Computed values

According to GGA-PBEsol, TaCo₂ in Fd3̄m, #227 (without spin polarization) has a mean atomic volume of 12 Å³ per atom. Experimentally, TaCo2 (Fd-3m) has a volume of 12.59 Å³/atom (diffraction).